Calculations on a (110) slab of Y2ZnAl3 (Fmmm, #69) with r²SCAN yield a work function of 3.63 eV.
Calculations on a (210) slab of Ca3ZnO (Pm-3m, #221) with r²SCAN yield a work function of 2.85 eV.
Calculations on NbMoN3 (Cmcm, #63) with GGA-PBEsol yield a shear modulus of 133 GPa and a Young's modulus of 347 GPa.
Calculations on Na2W3S4 (R-3, #148) with r²SCAN yield a volume of 18.6 Å³ per atom.
Calculations on Mn2TiTe4 (Pnma, #62) with r²SCAN yield a formation energy of -0.62 eV per atom.
With HSE, we obtain for Gd7AlNbV7O32 (Cm) (remark: the magnetic order is undecided) a magnetic moment of 0.15 μB per atom.
With RPBE, we obtain for a (110) slab of FeAlCrO4 (P4122, #91) an adsorption energy of CO by RPBE of -0.44 eV.
With r²SCAN, we obtain for Ca5O4Te (P21/m, #11) a density of 3.49 g/cm³, an energy above competing phases of 175 meV/atom and a cohesive energy of 5.19 eV/atom.
With r²SCAN, we obtain for Sc3Ga4Al7 (C2/m, #12) a formation energy of -0.38 eV per atom.
Calculations on Cu2NiO4 (C2/c, #15) with r2SCAN+U+rVV10 yield a shear modulus of 66 GPa and a Young's modulus of 174 GPa.
With HSE, we obtain for NaAg2Al3F12 (Cmcm, #63) a calculated band gap with spin-orbit coupling of 4.73 eV, a density of 3.99 g/cm³ and an energy above competing phases of 7 meV/atom.
Calculations on AlP (Pm-3n, #223) with DD-RSH-CAM yield a calculated excess of the least direct gap over the band gap by DD-RSH-CAM of 0.12 eV.
With r2SCAN+rVV10, we obtain for Nb3Mo3Te8 (R3) a density of 7.14 g/cm³, an energy above competing phases of 65 meV/atom, a cohesive energy of 4.53 eV/atom and a states at Fermi level of 0.46 per eV per atom.
With r²SCAN, we obtain for a (10-14) slab of PbMg2SnO6 (R3, #146) a surface energy of 1.21 J/m².
With HSE, we obtain for AgInGeS4 (Pnma, #62) a calculated band gap of 1.06 eV.
Calculations on Na3Li(C2O4)2 (P1, #1) with r²SCAN yield a calculated band gap of 3.79 eV.
Calculations on Ba5Ge2N6 (C2/c, #15) with r2SCAN+rVV10 yield a magnetic moment of 0.00 μB per atom.
Calculations on orpiment (As2S3) (P21/c) with G0W0 with spin-orbit coupling yield a calculated band gap of 2.99 eV. In experiments on As2S3 (P21/c), the band gap is 2.6 eV (monoclinic).
With r2SCAN+U, we obtain for Cs4Ti3Cl10 (Cmce, #64) a shear modulus of 9 GPa and a Young's modulus of 23 GPa.
With r²SCAN, we obtain for a (2-1-11) slab of Sc3V6C8 (P31m, #157) a surface energy of 2.10 J/m².
With r2SCAN+rVV10, we obtain for the (0001) surface of LaNi3 (R-3m) a surface energy of 1.34 J/m².
Calculations on YCd2AsSe2 (P-3m1, #164) with r2SCANh yield a formation energy of -1.13 eV per atom.
Calculations on CsTlMgSnO4 (R3, #146) with HSE yield a formation energy of -1.63 eV per atom.
With r²SCAN, we obtain for Os2Ga5Si (Pnnm) a shear modulus of 53 GPa and a Young's modulus of 142 GPa.
Calculations on NbWO4 (Pbcn, #60) with r2SCANh yield a calculated least direct gap of 0.91 eV, a density of 8.44 g/cm³ and an energy above competing phases of 100 meV/atom.
With r²SCAN, we obtain for a (01-18) slab of MgZr2TiN4 (R-3m, #166) a work function of 2.38 eV.
With HSE, we obtain for V2O5 (P4/n, #85) a calculated least direct gap of 2.64 eV. When V2O5 (Pmmn) is measured, the smallest direct gap is 2.3 eV (powder, diffuse reflectance).
With r²SCAN, we obtain for Ag3Mg2TaO6 (C2/m) a calculated band gap of 1.98 eV.
Calculations on Nb3Cr3N (Fd-3m) with r²SCAN yield a magnetic moment of 0.10 μB per atom.
Calculations on FeB2 (P21/m, #11) with r²SCAN yield a magnetic moment of 0.00 μB per atom.
With r²SCAN, we obtain for a (102) slab of aragonite-type LaBO3 a surface energy of 0.84 J/m².
Calculations on Sc2Te2Se (R-3m, #166) with HSE yield a calculated least direct gap of 1.84 eV and a calculated band gap with spin-orbit coupling of 0.69 eV.